Calculated properties

At the LDA level, GeBiSe3 [P-31m] shows a volume of 26 Å³ per atom.
At the r2SCAN+rVV10 level, CdI2-type hafnium diselenide (-1% uniaxial strain along [0001]) shows a volume of 25 Å³ per atom.
At the r²SCAN level, TiMoSi [Ima2] shows a volume of 15 Å³ per atom.
As measured, unstrained VRu (Pm-3m) has a volume of 13.50 Å³/atom (diffraction). According to PBEsol, CsCl-type VRu (+2% biaxial strain in the (110) plane) has a volume of 13 Å³ per atom.
According to PBEsol, lead tin oxide (Pb₃SnO) [Pm-3m] has a volume of 25 Å³ per atom.
At the rev-vdW-DF2 level, GaAsSiSe [P3m1] shows a volume of 24 Å³ per atom.
According to r²SCAN, Mg₃PBrI₂ [Pm] has a volume of 33 Å³ per atom.
According to vdW-DF3-opt1, calcium gold oxide (CaAuO₂) [C2/m] has a volume of 14 Å³ per atom.
At the PET-OMAD-S (machine-learned potential) level, Ga₄PSb₃ [Cmmm] shows a volume of 21 Å³ per atom.
At the LDA level, Y2Ni4Ge2SbAs [Amm2] shows a volume of 16 Å³ per atom.
When unstrained AuMg (Pm-3m) is measured, the volume is 17.48 Å³/atom (diffraction). At the PBEsol level, B2 AuMg [Pm-3m] (+1.5% biaxial strain in the (001) plane) shows a volume of 17 Å³ per atom.
According to r²SCAN, gamma-SrRh₂As₂ (+2.4% uniaxial strain along [001]) has a volume of 20 Å³ per atom.